First-principles data

formula, space group, case, theory, atomic volume [Å³ per atom], observed
Na₂CdSnSe₄, C2/m, -0.75% equibiaxial strain in (010), PET-OMAD-S (machine-learned potential), 23.6, -
CrN, P6₃mc, -, PBEsol, 7.9, CrN (Fm-3m): volume 8.92 Å³/atom (diffraction)